Simulation summary

compound; symmetry; case; theory; remark; result; experiment
Pt1 S2 Se2 Sn1; -; atomically thin sheet, -1.2% biaxial strain in its plane; rVV10; doubtful: it includes the strain energy of another functional's geometry; strain energy Es 7.482 meV per atom; -
monoclinic Hf2 Ir1 Si8 Ti5; Pm; +1.2% biaxial strain in the (010) plane; DFT-r2SCAN; -; cell volume per atom 15.3 Å^3/atom; -
WSiC2; P63mc; -; PET-OMat-S (machine-learned potential); -; "elastic stiffness coefficient c44 69.50 GPa; Poisson's ratio from the Hill-averaged bulk and shear moduli 0.332; polycrystalline longitudinal sound velocity 6.277 km/s; transverse elastic wave velocity in the polycrystal 3.148 km/s; elastic Debye temperature θD 462.5 K"; -
trigonal Hg1 Mg5 Se2 Te4; P3m1; -; PET-OMat-S (machine-learned potential); -; incompressibility 37 GPa; -
tetragonal NbAs (niobium monoarsenide); I41md; -; DFT-r2SCAN; -; "mass density 7.923 g/cm^3; average nearest-neighbor distance 2.625 Å; a 3.456 Å; length of lattice vector c 11.78 Å; avg. NN distance at the As site (6 neighbors) 2.627 Å"; density = 7.93 g/cm³ (tetragonal), a = 3.453, c = 11.672 Å
monoclinic Hf1 Se8 Zr3; C2/m; +2.4% uniaxial strain along [100], other dimensions held; PET-OMat-S (machine-learned potential); -; "strain energy Es 2.819 meV per atom; σ_uniaxial (tensile > 0) 1.399 GPa"; -
tetragonal Mg5 S4 Te1; I-4m2; -; DFT-PBEsol; -; calculated E_gap 1.59 eV; -
tetragonal Hf1 O6 Pb1 Sr2; P4/m; -; SevenNet-l3i5 (machine-learned potential); -; E_form -2.53 eV per atom; -
antifluorite dipotassium telluride; -; +1.8% shear strain between [001] and [110]; DFT-PBE; -; "strain energy Es 0.306 meV per atom; shearing stress 0.116 GPa"; -
spinel ZnNi2O4; -; -; DFT-PBEsol; -; calculated E_gap 0.00 eV; -
cubic Br1 Li4 N1; P-43m; -; revPBE; doubtful; directionally averaged hole effective mass (harmonic mean) 2.210 mₑ; -
HfOS; P213; -; DFT-PBEsol; -; cell volume per atom 14.9 Å^3/atom; -
tetragonal C1 Ge2 Sn3; I-4m2; -; DFT-PBE; -; cell volume per atom 24.9 Å^3/atom; -
Ge4STe3; Pm; -; rev-vdW-DF2; -; "minimum distance from Ge to its nearest neighbors 2.495 Å; d_max from Ge to its first coordination shell 3.294 Å"; -
tetragonal Al1 Pt2; I4/mmm; -; AM05; -; density of electronic states g(E) within roughly 0.2 eV on either side of the Fermi level 0.366 states/eV per atom; -
orthorhombic Ca4 Fe6 O16 Re1; Fmm2; -; PBE+U; -; cell volume per atom 17.5 Å^3/atom; -
tetragonal Pd1 Si2 Ti1; P4/mmm; on the lattice of TiNiSi2; DFT-r2SCAN; -; "density of electronic states g(E) within roughly 0.2 eV on either side of the Fermi level 0.441 states/eV per atom; mean carrier speed at the Fermi energy 4.618 10⁵ m/s"; -
monoclinic Fe4 Mn1 Ni11; Cm; -; MACE-MPA-0 (machine-learned potential); -; E_form -0.06 eV per atom; -
spinel tritin tetranitride; -; -; DFT-PBE; -; calculated Eg (direct) 0.508 eV; band gap = 1.6 eV (powder, soft X-ray absorption and emission spectroscopy)
tetragonal Ag2 O4 Zn1; I41/amd; -; DFT-PBEsol; -; min. optical phonon freq. at Γ (imag. as negative) 68.54 1/cm; -
hexagonal Ge3 Hf3 Ti2; P63/mcm; -; PET-OMat-S (machine-learned potential); -; incompressibility 131 GPa; -
orthorhombic As1 P1 Ta2; Imm2; +3% uniaxial strain along [010]; DFT-PBE; -; cell volume per atom 16.9 Å^3/atom; -
monoclinic C1 Hf3 Mo3 N5; P2/m; -; DFT-PBEsol; -; E_form -1.06 eV per atom; -
rhombohedral Pb1 S1 Sn1 Te1; R3m; -1.2% biaxial strain in the (0001) plane; DFT-PBE; doubtful: the gap is so narrow that the bands may be crossed or inverted; calculated Eg (direct) 0.245 eV; -